Computed values

Calculations on CaPbTi2O6 (I-42m, #121) with DFT (PBE) (remark: doubtful) yield an electron effective mass of 0.84 mₑ.

With AM05, we obtain for In3GaAlP5 (Imm2, #44) (+5.4% shear strain between [100] and [010]) an electron effective mass of 0.11 mₑ.

With DFT-LDA, we obtain for α-gallium oxide (R-3c, #167) (+1% uniaxial strain along [0001]) an electron effective mass of 0.23 mₑ. When Ga2O3 (alpha (corundum, rhombohedral), R-3c) is measured, the electron mass is 0.297 m_e (film, in the basal plane, infrared ellipsometry).

With RPBE, we obtain for ordered In1.5Al0.5O3 (R3, #146) an electron effective mass of 0.22 mₑ.